Computed values

compound; space group; case; theory; remark; result; experiment
CdCl2-type CoCl2; R-3m; -; PBEsol+DMFT; -; "largest long-lived d-shell local moment in the paramagnetic state 2.876 μ_B; largest unscreened (instantaneous) d-shell local moment 2.898 μ_B"; -
stannite Cu2ZnSiTe4; -; biaxially strained by +1.5% in the (110) plane; GW (G0W0@r2SCAN); -; calculated electronic band gap 0.75 eV; unstrained Cu2ZnSiTe4 (tetragonal, I-42m): band gap 1.47 eV
CuGaSi2O6; R3; at 10 GPa; DFT-PBEsol; -; electron effective mass 0.38 m_e; -
MgHfPtZn; P42/mmc; -; DFT-r2SCAN; -; "mass density 11.31 g cm⁻³; nearest-neighbor distance averaged over all atoms 2.806 Å"; -
C6H4Br2S; P21/c; at 0.5 GPa; HSE06+D3; -; "calculated lowest direct band-gap energy E_dir 3.590 eV; direction-averaged hole mass m_h (harmonic mean) 2.359 m_e"; -
GaIn3AlN5; R3m; -; DFT-PBEsol; -; lowest Γ-point phonon frequency excluding acoustic modes (imaginary reported as negative) 54.51 cm⁻¹; -
Ga2SbNAs2; P3m1; -; DFT-PBEsol; -; calculated electronic band gap 0.00 eV; -
Pt5Cu7; Cmmm; -; DFT-r2SCAN; -; lowest Γ-point phonon frequency excluding acoustic modes (imaginary reported as negative) 49.17 cm⁻¹; -
CoPtNi2Cu4; I4mm; -; DFT-r2SCAN; -; net magnetization 0.36 μB per atom; -
S; I4/mmm; external pressure of 3 GPa; optPBE-vdW; -; "electronic density of states near the Fermi level (within about 0.2 eV) 0.329 states/eV per atom; average v_F 8.691 10⁵ m/s"; -
RbInI4O12; C2; -; GLLB-SC; -; calculated lowest direct band-gap energy E_dir 5.355 eV; -
Sc5CuSe6S2; R3m; biaxially strained by -0.5% in the (0001) plane; CHGNet 0.3.0+D3(BJ) (machine-learned potential); -; "energy relative to the unstrained structure 0.164 meV/atom; average in-plane stress (tensile positive) -0.253 GPa"; -
Mg2SnTe4; I-42m; -; WC; doubtful: the differences between the cells may be largely numerical noise or rounding; elastic constant C44 16.00 GPa; -
Ti2CoRuGe2; Pmc21; -; PET-OMat-S (machine-learned potential); -; lowest Γ-point phonon frequency excluding acoustic modes (imaginary reported as negative) 69.13 cm⁻¹; -
Mg2CuScS4; I-42m; -; PBE0; -; calculated lowest direct band-gap energy E_dir 4.156 eV; -
Ta2TiGe3C6; P3m1; -; PET-MAD-S 1.6 (machine-learned potential); -; "elastic constant C44 69.34 GPa; isotropic Poisson ratio (VRH) 0.277; longitudinal acoustic velocity (polycrystalline average) 6.368 km s⁻¹; transverse acoustic velocity v_T in polycrystalline form 3.534 km s⁻¹; θ_D from elastic constants 499.1 K"; -
Mn4FeRu3Ni4Sn4; P-43m; -; AM05; doubtful: it includes the strain energy of another functional's geometry; formation enthalpy -0.06 eV/atom; -
KCoO2; R-3m; -; DFT-PBEsol; -; "mass density 4.970 g cm⁻³; nearest-neighbor distance averaged over all atoms 2.103 Å; a 2.967 Å; c 17.09 Å; ⟨d⟩ from the K site to its 6 NNs 2.580 Å"; KCoO2 (tetragonal, P4/nmm): density 3.65 g/cm³ (powder, directly measured, not X-ray density)
Rb2TcF6; P-3m1; -; DFT-PBEsol; doubtful: the average over energy may be far from the value at the Fermi level itself, and can even change the other way; electronic density of states near the Fermi level (within about 0.2 eV) 1.774 states/eV per atom; -
Mn6CN2; P-31m; -; DFT-PBEsol; -; atomic volume 9.3 A^3/atom; -
ZnSe; P42/mnm; biaxially strained by +1.5% in the (100) plane; Stillinger-Weber (force field); -; atomic volume 25.5 A^3/atom; unstrained ZnSe (F-43m): volume 22.55 Å³/atom (diffraction)
Rb2TeSeS4; P1; -2.4% uniaxial strain along [001]; DFT-HSE06; -; atomic volume 32.4 A^3/atom; -
ordered SrHf0.5Zr0.5F6; C222; in the Ba2HfZrF12 lattice; DFT-PBEsol; doubtful; electron effective mass 8.49 m_e; -
UPdPt4; F-43m; -; mBEEF; -; atomic volume 16.4 A^3/atom; -
C12H4F4Cl2O2; P-1; external pressure of 2 GPa; r2SCAN+D3(BJ); -; atomic volume 10.9 A^3/atom; -
Cr2Al; P-3m1; uud spin arrangement; DFT (LDA); -; atomic volume 11.7 A^3/atom; -
CsLiTeBr4Cl2; C2; external pressure of 2 GPa; DFT-HSE06; -; calculated lowest direct band-gap energy E_dir 3.336 eV; -
HfIrAg; Cmcm; -; DFT-PBEsol; -; calculated electronic band gap 0.00 eV; -
Li2GeBr4; I4/mmm; -; SCAN; doubtful: it includes the strain energy of another functional's geometry; formation enthalpy -1.14 eV/atom; -
ordered CdS0.2Se0.2Te0.6; R3m; R3m atomic arrangement with 21% mixed pairs; DFT-PBEsol; -; formation enthalpy -0.43 eV/atom; -
TiAu2; I4/mmm; biaxially strained by +1.5% in the (110) plane; DFT-PBEsol; -; "a 3.433 Å; c 8.627 Å; mass density 14.44 g cm⁻³; nearest-neighbor distance averaged over all atoms 2.785 Å; minimum first-shell distance around Ti 2.785 Å; largest Ti–ligand distance in the first coordination shell 2.897 Å"; unstrained TiAu2 (C11b, I4/mmm): a = 3.419, c = 8.514 Å
ScGaB2O6; R-3; -; DFT-r2SCAN; -; calculated lowest direct band-gap energy E_dir 5.136 eV; -